First-principles data

| compound | symmetry | case | functional | result | measured |
|---|---|---|---|---|---|
| BaSrRu2O6 | P4/mmm | -3% biaxial strain in the (001) plane | SevenNet-l3i5 (machine-learned potential) | energy difference ΔE with respect to the unstrained lattice 20.10 meV per atom; half-trace of the in-plane stress tensor (compression negative) -8.212 GPa | - |
| VTi₃Si₈ | Amm2 | - | DFT (LDA) | mean atomic volume 13.4 Å³/atom | - |
| metallic silver (Ag) | - | -2% uniaxial strain along [001] | SCC-DFTB (tight binding) | mean atomic volume 19.2 Å³/atom | unstrained Ag (Fm-3m): volume 17.05 Å³/atom (293 K, diffraction) |
| Cu3Au-type Pt₃Mn | - | - | DFT-r2SCAN | mean atomic volume 15.0 Å³/atom | volume 14.80 Å³/atom (diffraction) |